Calculated properties

orthorhombic Al3NP2 [C222], ε_[100] = -2%, uniaxial; MACE-MPA-0 (machine-learned potential); atomic volume: 16.5 Å³/atom
orthorhombic MoCrO6 [Amm2]; rev-vdW-DF2; atomic volume: 12.2 Å³/atom
trigonal AlGaIn2N4 [P3m1], under biaxial strain of +1% in the (0001) plane; GGA-PBEsol; atomic volume: 13.3 Å³/atom
orthorhombic AlKSTe [Pmm2], under 3 GPa pressure; PET-OMat-S (machine-learned potential); atomic volume: 30.2 Å³/atom
WHfSe2Te2 [P-6m2]; vdW-DF-C09; atomic volume: 23.5 Å³/atom
orthorhombic Ga2Pd3Co5Ge2 [Pmm2], under 4.5 GPa pressure; GGA-PBE; atomic volume: 12.8 Å³/atom
cubic W2KSe4 [Fd-3m], under 3 GPa pressure; GGA-PBEsol; atomic volume: 24.5 Å³/atom
trigonal Ga8As7P [P3m1], under biaxial strain of -1.6% in the (0001) plane; DFT-LDA; atomic volume: 21.2 Å³/atom
SnO [Pmn21], at 3 GPa; rVV10; atomic volume: 17.6 Å³/atom [measured: SnO (P4/nmm) at ambient pressure: volume = 18.13 Å³/atom (296 K, diffraction)]
trigonal Ni2CoSi6 [P-3m1], ε_[0001] = -1.2%, uniaxial; GGA-PBEsol; atomic volume: 12.6 Å³/atom
hexagonal Ge5Sn [P-62m]; MACE-MPA-0 (machine-learned potential); atomic volume: 25.3 Å³/atom
WMoS4 [P-6m2]; PBE+D3(BJ); atomic volume: 17.3 Å³/atom